Calculated properties

[hybrid DFT (HSE06)] TaScO4 (space group Cmc2_1, No. 36): theoretical minimum direct band gap = 5.21 eV, theoretical band gap with SOC = 5.15 eV
[HSEsol] ordered Cd0.75Zn0.25O (space group Pmn2_1, No. 31): theoretical minimum direct band gap = 1.21 eV, D_calc = 6.63 g/cm3, energy above the convex hull of competing phases = 44 meV/atom [experimental value: Cd0.75Zn0.25O (alloy, Fm-3m): optical gap = 2.8 eV]
[hybrid DFT (HSE06)] TmPO4 (space group I41/amd) (remark: 4f levels left out): theoretical minimum direct band gap = 8.13 eV, theoretical band gap with SOC = 8.13 eV
[hybrid DFT (HSE06)] RbY2CuS4 (space group Cmcm): theoretical minimum direct band gap = 2.08 eV, theoretical band gap with SOC = 1.93 eV
[hybrid DFT (HSE06)] Bi2GeTe4 (space group R3m): theoretical minimum direct band gap = 0.60 eV [experimental value: Bi2GeTe4 (trigonal, R-3m): band gap = 0.19 eV]
[hybrid DFT (HSE06)] BaKAsO4 (space group Pnma, No. 62): theoretical minimum direct band gap = 6.03 eV
[hybrid DFT (HSE06)] ZrCuKSe3 (space group Cmcm, No. 63): theoretical minimum direct band gap = 1.01 eV, theoretical band gap with SOC = 0.96 eV [experimental value: band gap = 0.9 eV (powder, diffuse reflectance)]
[hybrid DFT (HSE06)] Tl2P2S6 (space group Immm, No. 71): theoretical minimum direct band gap = 2.74 eV, theoretical band gap with SOC = 2.74 eV
[hybrid DFT (HSE06)] Bi5Fe2O12 (space group C2/m): theoretical minimum direct band gap = 0.17 eV
[DFT (r2SCAN)] ZrNF (space group P2_1/c, No. 14): theoretical minimum direct band gap = 2.99 eV
[HSE06+D3] AlCdAsSe (space group R3m, No. 160): theoretical minimum direct band gap = 2.16 eV, theoretical band gap with SOC = 2.04 eV, D_calc = 4.98 g/cm3, energy above the convex hull of competing phases = 13 meV/atom
[hybrid DFT (HSE06)] MnBa2Si2O7 (space group P-42_1m, No. 113): theoretical minimum direct band gap = 4.43 eV, D_calc = 4.40 g/cm3, energy above the convex hull of competing phases = -24 meV/atom